Relaxed structures from a DFT study of Be on W's site in WS2 (P63/mmc)

They can include metastable forms and reference structures, such as a clean host or a free molecule. Learned potentials proposed many of the starting structures, and made any amorphous part.

A periodic cell (BeS36W17, charge -2), relaxed in r2SCAN+rVV10 with forces of up to 0.15 eV/Å left:
54
Lattice="9.5115 0 0 4.7557 8.2372 0 0 0 12.4942" pbc="T T T"
S 7.764 0.818 1.363
S 4.691 0.92 1.595
S 6.346 3.702 1.593
S 4.794 6.395 1.595
S 7.933 6.408 1.611
S 11.056 6.359 1.572
S 1.533 0.901 1.704
S 3.131 3.645 1.655
S 9.484 3.632 1.7
Be 9.25 1.681 2.471
W 6.318 1.846 3.071
W 12.666 7.279 3.065
W 3.169 1.814 3.217
W 4.749 4.572 3.168
W 7.914 4.62 3.205
W 11.078 4.607 3.213
W 6.382 7.277 3.208
W 9.517 7.319 3.156
S 8.215 1.07 4.297
S 4.83 0.925 4.695
S 6.35 3.632 4.703
S 3.163 3.664 4.747
S 4.733 6.433 4.696
S 7.969 6.425 4.748
S 11.137 6.474 4.715
S 1.683 0.825 4.775
S 9.494 3.78 4.761
S 3.174 1.832 7.808
S 6.348 1.83 7.811
S 9.514 1.833 7.812
S 4.76 4.579 7.81
S 7.932 4.578 7.807
S 11.097 4.579 7.807
S 6.345 7.327 7.808
S 9.519 7.327 7.81
S 12.685 7.329 7.812
W 1.595 0.922 9.37
W 4.764 0.925 9.372
W 7.936 0.924 9.379
W 3.177 3.668 9.371
W 6.351 3.668 9.37
W 9.521 3.669 9.371
W 4.767 6.415 9.37
W 7.935 6.414 9.368
W 11.108 6.411 9.372
S 3.172 1.833 10.934
S 6.342 1.835 10.934
S 9.518 1.834 10.936
S 4.759 4.578 10.93
S 7.93 4.58 10.931
S 11.1 4.577 10.933
S 6.347 7.326 10.932
S 9.516 7.323 10.932
S 12.687 7.321 10.934

A periodic cell (BeS36W17, charge -3, atomic moments summing to 0.8 μB), relaxed in r2SCAN+rVV10 with forces of up to 0.13 eV/Å left:
54
Lattice="9.5115 0 0 4.7557 8.2372 0 0 0 12.4942" pbc="T T T"
S 4.754 0.91 1.543
S 7.949 6.422 1.534
S 11.089 6.412 1.549
S 1.566 0.925 1.613
S 7.915 0.911 1.622
S 9.511 3.644 1.613
S 3.187 3.673 1.563
S 6.365 3.654 1.582
S 4.761 6.433 1.587
W 3.212 1.83 3.121
W 6.295 1.8 3.127
Be 10.113 2.179 3.102
W 4.765 4.58 3.124
W 7.92 4.635 3.12
W 11.115 4.609 3.121
W 6.39 7.283 3.124
W 9.503 7.318 3.124
W 12.633 7.298 3.132
S 1.56 0.927 4.62
S 9.508 3.63 4.62
S 4.748 0.908 4.705
S 7.9 0.895 4.655
S 3.184 3.671 4.681
S 6.367 3.657 4.664
S 4.764 6.43 4.667
S 7.949 6.419 4.711
S 11.084 6.403 4.701
S 3.17 1.831 7.805
S 6.345 1.826 7.8
S 9.512 1.832 7.804
S 4.758 4.578 7.808
S 7.928 4.574 7.806
S 11.096 4.576 7.806
S 6.34 7.324 7.807
S 9.513 7.324 7.808
S 12.68 7.329 7.799
W 1.591 0.921 9.369
W 4.763 0.923 9.37
W 7.931 0.919 9.369
W 3.176 3.665 9.37
W 6.348 3.659 9.37
W 9.518 3.666 9.371
W 4.757 6.416 9.37
W 7.93 6.411 9.37
W 11.106 6.412 9.37
S 3.17 1.83 10.935
S 6.346 1.824 10.94
S 9.512 1.83 10.935
S 4.758 4.577 10.931
S 7.927 4.574 10.932
S 11.098 4.575 10.934
S 6.341 7.325 10.934
S 9.513 7.322 10.932
S 12.68 7.328 10.939

A periodic cell (BeS36W17, charge +1, net moment 1 μB), relaxed in HSE06 with forces of up to 0.15 eV/Å left:
54
Lattice="9.5115 0 0 4.7557 8.2372 0 0 0 12.4942" pbc="T T T"
S 7.749 0.805 1.349
S 4.691 0.905 1.606
S 6.339 3.684 1.613
S 4.776 6.371 1.601
S 7.94 6.418 1.593
S 11.049 6.356 1.605
S 1.566 0.866 1.679
S 3.083 3.611 1.72
S 9.46 3.677 1.686
Be 9.262 1.685 2.362
W 6.33 1.817 3.071
W 12.674 7.304 3.058
W 4.738 4.555 3.176
W 7.897 4.673 3.208
W 6.386 7.244 3.194
W 9.514 7.328 3.17
W 3.185 1.754 3.256
W 11.041 4.626 3.258
S 8.251 1.099 4.281
S 1.682 0.85 4.749
S 4.865 0.914 4.709
S 6.37 3.62 4.691
S 4.731 6.436 4.689
S 11.151 6.508 4.705
S 3.147 3.65 4.754
S 9.498 3.81 4.768
S 7.956 6.441 4.789
S 3.175 1.83 7.824
S 6.349 1.829 7.825
S 9.515 1.832 7.827
S 4.76 4.578 7.822
S 7.934 4.579 7.824
S 11.098 4.578 7.823
S 6.346 7.327 7.825
S 9.517 7.327 7.826
S 12.687 7.33 7.824
W 1.595 0.923 9.372
W 4.766 0.925 9.371
W 7.938 0.924 9.374
W 3.18 3.668 9.367
W 6.351 3.67 9.366
W 9.521 3.669 9.371
W 4.767 6.415 9.367
W 7.936 6.415 9.369
W 11.107 6.414 9.368
S 3.174 1.835 10.918
S 6.343 1.839 10.914
S 9.517 1.835 10.92
S 4.759 4.579 10.913
S 7.929 4.581 10.915
S 11.102 4.58 10.915
S 6.346 7.325 10.917
S 9.517 7.325 10.916
S 12.688 7.32 10.913

A periodic cell (BeS36W17, charge -1, net moment 1 μB), relaxed in HSE06:
54
Lattice="9.5115 0 0 4.7557 8.2372 0 0 0 12.4942" pbc="T T T"
S 7.773 0.823 1.358
S 4.706 0.912 1.611
S 6.32 3.696 1.605
S 4.774 6.367 1.603
S 7.935 6.411 1.606
S 11.063 6.369 1.606
S 1.568 0.873 1.678
S 3.083 3.614 1.707
S 9.47 3.669 1.685
Be 9.282 1.691 2.39
W 6.34 1.848 3.071
W 12.693 7.306 3.067
W 3.178 1.754 3.24
W 4.724 4.555 3.174
W 7.886 4.635 3.195
W 11.032 4.626 3.24
W 6.372 7.252 3.19
W 9.515 7.325 3.165
S 8.274 1.109 4.266
S 1.687 0.831 4.747
S 4.864 0.92 4.694
S 3.136 3.643 4.745
S 6.344 3.629 4.693
S 4.729 6.424 4.689
S 11.152 6.503 4.698
S 9.49 3.798 4.75
S 7.952 6.426 4.756
S 3.175 1.831 7.824
S 6.35 1.831 7.826
S 9.514 1.833 7.827
S 4.759 4.579 7.824
S 7.932 4.579 7.824
S 11.099 4.58 7.823
S 6.346 7.327 7.825
S 9.518 7.327 7.826
S 12.687 7.33 7.825
W 1.594 0.923 9.375
W 4.765 0.924 9.374
W 7.936 0.924 9.38
W 3.177 3.667 9.372
W 6.35 3.669 9.372
W 9.52 3.669 9.374
W 4.765 6.414 9.372
W 7.935 6.414 9.373
W 11.107 6.413 9.374
S 3.174 1.834 10.924
S 6.343 1.838 10.922
S 9.519 1.835 10.927
S 4.758 4.578 10.921
S 7.93 4.58 10.922
S 11.101 4.579 10.923
S 6.346 7.325 10.923
S 9.517 7.325 10.922
S 12.688 7.32 10.922

A periodic cell (BeS36W17, charge -2), relaxed in HSE06 with forces of up to 0.13 eV/Å left:
54
Lattice="9.5115 0 0 4.7557 8.2372 0 0 0 12.4942" pbc="T T T"
S 7.957 6.425 1.524
S 1.576 0.915 1.625
S 4.737 0.911 1.566
S 7.874 0.884 1.616
S 6.381 3.646 1.595
S 3.203 3.682 1.567
S 9.507 3.654 1.627
S 11.081 6.394 1.566
S 4.761 6.45 1.597
W 6.294 1.79 3.128
W 3.203 1.855 3.121
Be 10.117 2.184 3.098
W 4.778 4.588 3.124
W 11.132 4.591 3.122
W 7.919 4.659 3.123
W 6.41 7.271 3.122
W 9.493 7.311 3.124
W 12.622 7.299 3.128
S 1.569 0.916 4.609
S 9.505 3.645 4.609
S 4.73 0.909 4.683
S 7.863 0.875 4.651
S 6.382 3.648 4.654
S 3.2 3.68 4.678
S 4.764 6.449 4.653
S 7.956 6.424 4.721
S 11.078 6.388 4.682
S 3.171 1.832 7.818
S 6.345 1.829 7.815
S 9.512 1.832 7.817
S 4.759 4.579 7.822
S 7.93 4.576 7.819
S 11.097 4.576 7.818
S 6.342 7.325 7.82
S 9.514 7.325 7.821
S 12.682 7.327 7.815
W 1.59 0.921 9.37
W 4.762 0.924 9.37
W 7.931 0.919 9.37
W 3.175 3.665 9.37
W 6.349 3.662 9.37
W 9.517 3.665 9.371
W 4.76 6.415 9.37
W 7.931 6.411 9.37
W 11.106 6.411 9.37
S 3.17 1.831 10.923
S 6.345 1.828 10.925
S 9.512 1.831 10.923
S 4.759 4.578 10.919
S 7.929 4.575 10.921
S 11.098 4.576 10.922
S 6.343 7.326 10.922
S 9.516 7.323 10.919
S 12.682 7.326 10.925

A periodic cell (BeS36W17, charge -3, net moment 1 μB), relaxed in HSE06:
54
Lattice="9.5115 0 0 4.7557 8.2372 0 0 0 12.4942" pbc="T T T"
S 1.728 0.817 1.502
S 4.897 0.878 1.538
S 3.226 3.619 1.524
S 9.565 3.719 1.508
S 8.025 6.383 1.526
S 11.197 6.432 1.541
S 6.41 3.599 1.565
S 4.799 6.382 1.567
S 8.252 1.023 1.916
W 3.263 1.762 3.04
W 11.148 4.573 3.043
W 4.809 4.53 3.088
W 7.975 4.575 3.056
W 6.434 7.246 3.052
W 9.584 7.287 3.095
W 6.363 1.8 3.174
W 12.728 7.236 3.176
Be 9.315 1.651 3.707
S 1.594 0.878 4.531
S 9.552 3.578 4.546
S 3.197 3.6 4.592
S 6.407 3.661 4.646
S 4.856 6.35 4.645
S 7.993 6.372 4.627
S 4.769 0.871 4.671
S 11.127 6.325 4.671
S 7.858 0.795 4.852
S 3.179 1.831 7.819
S 6.351 1.833 7.819
S 9.524 1.834 7.818
S 4.765 4.577 7.821
S 7.939 4.578 7.821
S 11.105 4.575 7.82
S 6.352 7.324 7.82
S 9.522 7.324 7.821
S 12.693 7.321 7.82
W 1.6 0.92 9.373
W 4.769 0.922 9.371
W 7.943 0.92 9.367
W 3.183 3.663 9.372
W 6.356 3.666 9.371
W 9.526 3.667 9.375
W 4.77 6.412 9.373
W 7.94 6.412 9.374
W 11.113 6.41 9.372
S 3.18 1.828 10.927
S 6.355 1.829 10.922
S 9.521 1.83 10.925
S 4.767 4.577 10.924
S 7.937 4.576 10.925
S 11.107 4.577 10.927
S 6.351 7.325 10.927
S 9.524 7.325 10.924
S 12.693 7.327 10.924

A periodic cell (BeS36W17, charge +2), relaxed in HSE06 with forces of up to 0.13 eV/Å left:
54
Lattice="9.5115 0 0 4.7557 8.2372 0 0 0 12.4942" pbc="T T T"
S 7.968 6.422 1.44
S 1.694 0.838 1.468
S 4.869 0.911 1.521
S 3.15 3.645 1.482
S 6.367 3.617 1.547
S 9.51 3.792 1.485
S 4.732 6.436 1.535
S 11.15 6.503 1.516
S 8.232 1.086 1.931
W 3.192 1.753 2.974
W 11.044 4.633 2.98
W 7.894 4.665 3.033
W 6.394 7.243 3.017
W 4.74 4.56 3.055
W 9.522 7.326 3.061
W 12.665 7.309 3.15
W 6.323 1.815 3.172
Be 9.255 1.713 3.892
S 1.567 0.868 4.541
S 3.084 3.612 4.512
S 4.688 0.9 4.631
S 6.335 3.689 4.624
S 9.46 3.691 4.566
S 4.773 6.383 4.617
S 7.936 6.427 4.633
S 11.056 6.362 4.631
S 7.747 0.808 4.881
S 3.176 1.833 7.845
S 6.341 1.834 7.849
S 9.516 1.833 7.84
S 4.76 4.577 7.848
S 7.93 4.579 7.843
S 11.1 4.576 7.843
S 6.344 7.321 7.844
S 9.514 7.325 7.845
S 12.689 7.319 7.848
W 1.595 0.923 9.387
W 4.766 0.924 9.392
W 7.938 0.924 9.384
W 3.18 3.669 9.391
W 6.353 3.669 9.39
W 9.521 3.669 9.386
W 4.767 6.416 9.394
W 7.935 6.413 9.389
W 11.108 6.414 9.387
S 3.169 1.83 10.929
S 6.35 1.832 10.931
S 9.513 1.833 10.926
S 4.76 4.579 10.93
S 7.931 4.58 10.929
S 11.097 4.58 10.928
S 6.346 7.328 10.93
S 9.515 7.323 10.926
S 12.683 7.329 10.928

A periodic cell (BeS36W17, charge -4), relaxed in HSE06:
54
Lattice="9.5115 0 0 4.7557 8.2372 0 0 0 12.4942" pbc="T T T"
S 1.714 0.834 1.505
S 4.897 0.876 1.521
S 3.225 3.617 1.529
S 9.573 3.71 1.501
S 8.02 6.387 1.532
S 11.196 6.44 1.528
S 6.406 3.599 1.563
S 4.8 6.377 1.569
S 8.251 1.021 1.905
W 3.28 1.759 3.044
W 11.152 4.589 3.042
W 4.808 4.528 3.088
W 7.979 4.569 3.054
W 6.424 7.247 3.059
W 9.588 7.293 3.095
W 6.352 1.793 3.169
W 12.723 7.23 3.175
Be 9.314 1.643 3.692
S 1.59 0.887 4.532
S 9.561 3.565 4.534
S 3.197 3.601 4.593
S 6.409 3.662 4.641
S 4.855 6.344 4.648
S 7.993 6.37 4.623
S 4.774 0.87 4.686
S 11.127 6.332 4.682
S 7.863 0.798 4.846
S 3.181 1.83 7.817
S 6.351 1.831 7.817
S 9.525 1.835 7.818
S 4.768 4.577 7.817
S 7.939 4.579 7.823
S 11.106 4.575 7.822
S 6.347 7.324 7.819
S 9.522 7.326 7.82
S 12.694 7.324 7.816
W 1.6 0.919 9.375
W 4.768 0.921 9.373
W 7.943 0.919 9.369
W 3.187 3.662 9.373
W 6.355 3.663 9.372
W 9.527 3.666 9.378
W 4.766 6.411 9.374
W 7.936 6.416 9.374
W 11.114 6.413 9.373
S 3.181 1.829 10.934
S 6.355 1.827 10.928
S 9.522 1.83 10.931
S 4.771 4.576 10.931
S 7.935 4.578 10.926
S 11.106 4.578 10.929
S 6.347 7.325 10.931
S 9.524 7.325 10.928
S 12.693 7.328 10.928

A periodic cell (BeS36W17, charge -2, net moment 2 μB), relaxed in HSE06 with forces of up to 0.11 eV/Å left:
54
Lattice="9.5115 0 0 4.7557 8.2372 0 0 0 12.4942" pbc="T T T"
S 1.561 0.931 1.614
S 4.747 0.908 1.556
S 7.887 0.891 1.602
S 6.375 3.648 1.598
S 9.514 3.638 1.613
S 3.199 3.678 1.569
S 4.76 6.44 1.6
S 7.947 6.421 1.56
S 11.084 6.404 1.558
W 3.207 1.847 3.121
W 6.3 1.782 3.129
Be 10.11 2.181 3.098
W 4.769 4.581 3.124
W 7.945 4.62 3.122
W 11.129 4.598 3.121
W 6.386 7.313 3.123
W 9.51 7.321 3.124
W 12.621 7.309 3.129
S 1.551 0.934 4.618
S 9.512 3.625 4.619
S 4.738 0.907 4.692
S 7.872 0.882 4.67
S 3.195 3.676 4.675
S 6.376 3.652 4.651
S 4.763 6.439 4.651
S 7.946 6.419 4.686
S 11.081 6.397 4.691
S 3.171 1.832 7.819
S 6.345 1.829 7.815
S 9.512 1.832 7.817
S 4.759 4.579 7.821
S 7.93 4.576 7.819
S 11.098 4.576 7.819
S 6.342 7.325 7.819
S 9.513 7.324 7.821
S 12.683 7.327 7.815
W 1.59 0.921 9.37
W 4.763 0.923 9.371
W 7.931 0.919 9.37
W 3.176 3.666 9.37
W 6.348 3.662 9.37
W 9.518 3.665 9.371
W 4.76 6.415 9.371
W 7.931 6.411 9.37
W 11.106 6.412 9.37
S 3.171 1.832 10.922
S 6.346 1.828 10.926
S 9.512 1.831 10.923
S 4.76 4.578 10.92
S 7.929 4.576 10.921
S 11.098 4.577 10.921
S 6.343 7.325 10.922
S 9.514 7.323 10.919
S 12.682 7.327 10.925

A periodic cell (BeS36W17, net moment 2 μB), relaxed in HSE06:
54
Lattice="9.5115 0 0 4.7557 8.2372 0 0 0 12.4942" pbc="T T T"
S 7.764 0.817 1.358
S 4.702 0.907 1.606
S 6.326 3.689 1.611
S 4.772 6.374 1.607
S 7.931 6.409 1.624
S 11.056 6.368 1.6
S 1.56 0.881 1.676
S 3.089 3.617 1.709
S 9.476 3.659 1.682
Be 9.267 1.683 2.397
W 6.334 1.83 3.074
W 12.675 7.307 3.071
W 3.184 1.759 3.244
W 4.727 4.555 3.177
W 7.914 4.622 3.202
W 11.041 4.63 3.244
W 6.37 7.282 3.195
W 9.523 7.33 3.168
S 8.259 1.102 4.296
S 1.676 0.853 4.748
S 4.862 0.916 4.705
S 3.144 3.648 4.748
S 6.35 3.625 4.691
S 4.729 6.428 4.688
S 11.148 6.505 4.71
S 9.504 3.786 4.755
S 7.95 6.426 4.754
S 3.175 1.831 7.822
S 6.349 1.831 7.823
S 9.514 1.833 7.824
S 4.76 4.579 7.82
S 7.933 4.579 7.821
S 11.099 4.58 7.821
S 6.346 7.327 7.822
S 9.518 7.327 7.823
S 12.687 7.33 7.822
W 1.595 0.923 9.371
W 4.765 0.924 9.37
W 7.937 0.924 9.376
W 3.178 3.668 9.368
W 6.351 3.669 9.367
W 9.521 3.669 9.37
W 4.766 6.414 9.368
W 7.935 6.415 9.369
W 11.107 6.414 9.369
S 3.174 1.835 10.919
S 6.343 1.839 10.917
S 9.519 1.836 10.921
S 4.759 4.579 10.916
S 7.93 4.581 10.917
S 11.102 4.58 10.918
S 6.346 7.325 10.918
S 9.516 7.325 10.918
S 12.688 7.32 10.916

A periodic cell (BeS36W17, charge -1, net moment 3 μB), relaxed in HSE06:
54
Lattice="9.5115 0 0 4.7557 8.2372 0 0 0 12.4942" pbc="T T T"
S 7.764 0.82 1.371
S 4.695 0.902 1.586
S 6.345 3.691 1.615
S 4.783 6.392 1.614
S 7.929 6.411 1.623
S 11.052 6.362 1.586
S 1.542 0.906 1.684
S 3.122 3.634 1.679
S 9.483 3.634 1.682
Be 9.251 1.68 2.439
W 6.306 1.812 3.072
W 12.65 7.298 3.07
W 3.195 1.79 3.221
W 4.743 4.565 3.168
W 7.928 4.62 3.199
W 11.074 4.617 3.221
W 6.378 7.299 3.199
W 9.519 7.328 3.162
S 8.217 1.081 4.316
S 1.658 0.871 4.747
S 4.84 0.911 4.713
S 6.357 3.626 4.681
S 3.162 3.657 4.734
S 4.732 6.433 4.681
S 7.956 6.427 4.742
S 11.136 6.484 4.712
S 9.51 3.756 4.75
S 3.175 1.833 7.823
S 6.35 1.832 7.825
S 9.515 1.833 7.824
S 4.761 4.58 7.823
S 7.933 4.579 7.822
S 11.1 4.58 7.822
S 6.346 7.327 7.823
S 9.517 7.326 7.826
S 12.688 7.33 7.824
W 1.594 0.923 9.372
W 4.765 0.924 9.373
W 7.937 0.924 9.378
W 3.179 3.668 9.372
W 6.351 3.67 9.371
W 9.521 3.668 9.372
W 4.766 6.414 9.371
W 7.935 6.414 9.372
W 11.107 6.413 9.372
S 3.174 1.834 10.922
S 6.344 1.838 10.921
S 9.519 1.835 10.924
S 4.76 4.579 10.92
S 7.931 4.58 10.921
S 11.102 4.578 10.921
S 6.346 7.326 10.922
S 9.516 7.325 10.921
S 12.689 7.321 10.92

A periodic cell (BeS36W17, charge +1, net moment 1 μB), relaxed in DD-RSH-CAM with forces of up to 0.14 eV/Å left:
54
Lattice="9.5115 0 0 4.7557 8.2372 0 0 0 12.4942" pbc="T T T"
S 7.751 0.806 1.346
S 4.693 0.907 1.606
S 6.337 3.686 1.607
S 4.777 6.37 1.596
S 7.94 6.418 1.591
S 11.051 6.355 1.605
S 1.566 0.866 1.675
S 3.085 3.613 1.714
S 9.46 3.677 1.682
Be 9.263 1.685 2.361
W 6.333 1.823 3.071
W 12.679 7.304 3.058
W 4.738 4.556 3.175
W 7.893 4.669 3.208
W 6.384 7.244 3.194
W 9.513 7.328 3.17
W 3.182 1.758 3.256
W 11.043 4.621 3.257
S 8.255 1.101 4.283
S 4.865 0.917 4.708
S 6.368 3.621 4.697
S 4.731 6.436 4.693
S 11.153 6.507 4.704
S 1.681 0.848 4.752
S 3.148 3.652 4.758
S 9.496 3.809 4.771
S 7.955 6.441 4.79
S 3.174 1.829 7.823
S 6.348 1.829 7.823
S 9.515 1.832 7.825
S 4.76 4.578 7.821
S 7.933 4.578 7.823
S 11.097 4.578 7.822
S 6.346 7.327 7.823
S 9.516 7.326 7.825
S 12.687 7.329 7.822
W 1.595 0.923 9.373
W 4.765 0.925 9.371
W 7.938 0.924 9.374
W 3.179 3.668 9.367
W 6.351 3.67 9.366
W 9.521 3.669 9.371
W 4.767 6.415 9.368
W 7.935 6.415 9.369
W 11.107 6.414 9.368
S 3.173 1.835 10.921
S 6.343 1.839 10.916
S 9.517 1.835 10.923
S 4.758 4.579 10.916
S 7.928 4.58 10.918
S 11.102 4.58 10.918
S 6.345 7.324 10.92
S 9.516 7.324 10.918
S 12.687 7.32 10.915

A periodic cell (BeS36W17, charge -1, net moment 1 μB), relaxed in DD-RSH-CAM:
54
Lattice="9.5115 0 0 4.7557 8.2372 0 0 0 12.4942" pbc="T T T"
S 7.773 0.823 1.355
S 4.705 0.913 1.609
S 6.322 3.696 1.602
S 4.775 6.368 1.599
S 7.935 6.411 1.604
S 11.063 6.368 1.604
S 1.567 0.873 1.674
S 3.087 3.616 1.701
S 9.47 3.668 1.681
Be 9.282 1.69 2.388
W 6.341 1.848 3.071
W 12.694 7.305 3.067
W 3.174 1.76 3.239
W 4.726 4.556 3.174
W 7.888 4.635 3.195
W 11.035 4.621 3.239
W 6.371 7.253 3.19
W 9.515 7.325 3.164
S 8.276 1.11 4.266
S 4.862 0.921 4.694
S 3.139 3.645 4.748
S 6.346 3.629 4.696
S 4.729 6.425 4.692
S 11.152 6.502 4.698
S 1.685 0.831 4.751
S 9.489 3.798 4.754
S 7.952 6.426 4.757
S 3.174 1.831 7.822
S 6.349 1.831 7.824
S 9.514 1.833 7.825
S 4.758 4.578 7.822
S 7.932 4.579 7.823
S 11.098 4.58 7.822
S 6.345 7.327 7.824
S 9.518 7.327 7.824
S 12.686 7.33 7.824
W 1.594 0.922 9.376
W 4.764 0.924 9.375
W 7.936 0.924 9.381
W 3.177 3.667 9.373
W 6.35 3.669 9.372
W 9.52 3.669 9.375
W 4.765 6.414 9.372
W 7.935 6.414 9.373
W 11.107 6.413 9.374
S 3.174 1.834 10.928
S 6.342 1.838 10.925
S 9.518 1.835 10.93
S 4.758 4.577 10.924
S 7.929 4.58 10.925
S 11.101 4.579 10.927
S 6.345 7.324 10.926
S 9.516 7.325 10.926
S 12.688 7.32 10.924

A periodic cell (BeS36W17, charge -2), relaxed in DD-RSH-CAM with forces of up to 0.11 eV/Å left:
54
Lattice="9.5115 0 0 4.7557 8.2372 0 0 0 12.4942" pbc="T T T"
S 7.957 6.425 1.526
S 1.577 0.915 1.627
S 4.737 0.912 1.567
S 7.874 0.884 1.618
S 6.382 3.646 1.597
S 3.203 3.682 1.568
S 9.507 3.655 1.629
S 11.081 6.394 1.568
S 4.762 6.45 1.599
W 6.294 1.79 3.128
W 3.203 1.855 3.121
Be 10.117 2.184 3.098
W 4.778 4.588 3.124
W 11.132 4.591 3.122
W 7.919 4.659 3.123
W 6.41 7.271 3.122
W 9.493 7.311 3.124
W 12.622 7.299 3.128
S 1.57 0.916 4.607
S 7.863 0.875 4.649
S 9.506 3.645 4.607
S 4.731 0.91 4.682
S 6.382 3.648 4.652
S 3.2 3.68 4.677
S 4.764 6.449 4.651
S 7.957 6.424 4.719
S 11.078 6.388 4.681
S 3.17 1.832 7.819
S 6.344 1.828 7.817
S 9.512 1.831 7.819
S 4.758 4.578 7.823
S 7.929 4.576 7.82
S 11.097 4.575 7.82
S 6.341 7.325 7.821
S 9.514 7.325 7.822
S 12.682 7.327 7.817
W 1.59 0.921 9.37
W 4.762 0.923 9.37
W 7.931 0.919 9.37
W 3.175 3.665 9.37
W 6.348 3.662 9.37
W 9.517 3.665 9.371
W 4.76 6.415 9.37
W 7.93 6.411 9.37
W 11.105 6.41 9.37
S 3.17 1.831 10.921
S 6.345 1.827 10.924
S 9.512 1.83 10.921
S 4.759 4.577 10.918
S 7.929 4.575 10.919
S 11.098 4.575 10.921
S 6.342 7.325 10.921
S 9.515 7.322 10.918
S 12.682 7.326 10.923

A periodic cell (BeS36W17, charge -3, net moment 1 μB), relaxed in DD-RSH-CAM:
54
Lattice="9.5115 0 0 4.7557 8.2372 0 0 0 12.4942" pbc="T T T"
S 1.726 0.819 1.5
S 4.897 0.879 1.537
S 3.227 3.619 1.522
S 9.565 3.718 1.506
S 8.025 6.383 1.524
S 11.197 6.432 1.54
S 6.411 3.599 1.563
S 4.799 6.383 1.566
S 8.255 1.025 1.916
W 3.262 1.764 3.041
W 11.149 4.572 3.044
W 4.81 4.53 3.088
W 7.978 4.576 3.056
W 6.435 7.247 3.053
W 9.584 7.287 3.096
W 6.363 1.799 3.175
W 12.727 7.237 3.177
Be 9.314 1.65 3.709
S 1.593 0.879 4.534
S 9.553 3.577 4.549
S 3.198 3.601 4.595
S 6.409 3.661 4.648
S 4.856 6.351 4.648
S 7.993 6.372 4.629
S 4.768 0.871 4.674
S 11.127 6.325 4.674
S 7.858 0.796 4.855
S 3.178 1.831 7.815
S 6.351 1.833 7.816
S 9.524 1.834 7.815
S 4.764 4.577 7.818
S 7.939 4.578 7.818
S 11.105 4.575 7.817
S 6.351 7.324 7.817
S 9.521 7.324 7.818
S 12.693 7.32 7.817
W 1.6 0.92 9.373
W 4.768 0.922 9.37
W 7.942 0.919 9.366
W 3.183 3.663 9.371
W 6.356 3.666 9.371
W 9.526 3.667 9.375
W 4.77 6.412 9.372
W 7.939 6.412 9.373
W 11.113 6.41 9.371
S 3.179 1.828 10.93
S 6.355 1.829 10.924
S 9.52 1.83 10.928
S 4.766 4.576 10.926
S 7.936 4.576 10.927
S 11.106 4.577 10.929
S 6.351 7.325 10.929
S 9.524 7.325 10.926
S 12.692 7.327 10.926

A periodic cell (BeS36W17, charge +2), relaxed in DD-RSH-CAM with forces of up to 0.13 eV/Å left:
54
Lattice="9.5115 0 0 4.7557 8.2372 0 0 0 12.4942" pbc="T T T"
S 7.967 6.421 1.44
S 1.692 0.837 1.465
S 4.869 0.913 1.522
S 3.152 3.647 1.478
S 6.366 3.618 1.542
S 9.509 3.792 1.482
S 4.732 6.434 1.531
S 11.151 6.502 1.517
S 8.236 1.089 1.929
W 3.189 1.757 2.975
W 11.046 4.628 2.982
W 7.892 4.662 3.034
W 6.39 7.243 3.018
W 4.739 4.56 3.057
W 9.521 7.326 3.061
W 6.327 1.82 3.173
W 12.671 7.31 3.151
Be 9.255 1.713 3.894
S 1.567 0.869 4.546
S 3.086 3.613 4.519
S 4.689 0.901 4.632
S 6.334 3.69 4.63
S 9.46 3.691 4.571
S 4.774 6.382 4.623
S 7.935 6.427 4.636
S 11.057 6.362 4.632
S 7.748 0.809 4.885
S 3.176 1.833 7.842
S 6.341 1.834 7.846
S 9.516 1.832 7.836
S 4.759 4.577 7.845
S 7.93 4.578 7.839
S 11.1 4.575 7.84
S 6.343 7.321 7.841
S 9.514 7.324 7.842
S 12.689 7.319 7.845
W 1.595 0.923 9.386
W 4.766 0.924 9.391
W 7.938 0.924 9.383
W 3.18 3.669 9.39
W 6.353 3.669 9.389
W 9.521 3.669 9.385
W 4.767 6.416 9.393
W 7.935 6.413 9.389
W 11.107 6.414 9.386
S 3.169 1.829 10.93
S 6.349 1.831 10.932
S 9.513 1.833 10.927
S 4.76 4.579 10.931
S 7.93 4.579 10.93
S 11.097 4.58 10.929
S 6.346 7.328 10.931
S 9.514 7.322 10.927
S 12.682 7.329 10.93

A periodic cell (BeS36W17, charge -4), relaxed in DD-RSH-CAM:
54
Lattice="9.5115 0 0 4.7557 8.2372 0 0 0 12.4942" pbc="T T T"
S 1.712 0.835 1.504
S 4.898 0.877 1.52
S 3.224 3.616 1.528
S 9.573 3.709 1.5
S 8.02 6.387 1.53
S 11.196 6.44 1.526
S 6.408 3.599 1.562
S 4.8 6.378 1.568
S 8.254 1.023 1.905
W 3.279 1.757 3.045
W 11.151 4.59 3.042
W 4.808 4.528 3.088
W 7.982 4.571 3.054
W 6.426 7.248 3.06
W 9.588 7.293 3.096
W 6.353 1.792 3.17
W 12.722 7.231 3.176
Be 9.314 1.643 3.695
S 1.59 0.887 4.535
S 9.562 3.564 4.537
S 3.196 3.601 4.595
S 6.41 3.662 4.643
S 7.993 6.37 4.626
S 4.775 0.87 4.688
S 4.856 6.345 4.651
S 11.127 6.333 4.685
S 7.864 0.798 4.849
S 3.181 1.83 7.813
S 6.351 1.831 7.814
S 9.525 1.835 7.815
S 4.767 4.576 7.813
S 7.939 4.579 7.82
S 11.105 4.575 7.819
S 6.346 7.324 7.815
S 9.522 7.325 7.816
S 12.694 7.324 7.812
W 1.601 0.918 9.374
W 4.768 0.921 9.372
W 7.943 0.919 9.368
W 3.188 3.662 9.372
W 6.355 3.662 9.371
W 9.527 3.666 9.378
W 4.765 6.411 9.373
W 7.935 6.417 9.373
W 11.114 6.413 9.372
S 3.181 1.829 10.936
S 6.355 1.827 10.93
S 9.522 1.829 10.932
S 4.771 4.576 10.934
S 7.934 4.578 10.927
S 11.106 4.578 10.931
S 6.346 7.325 10.933
S 9.523 7.325 10.93
S 12.692 7.327 10.93
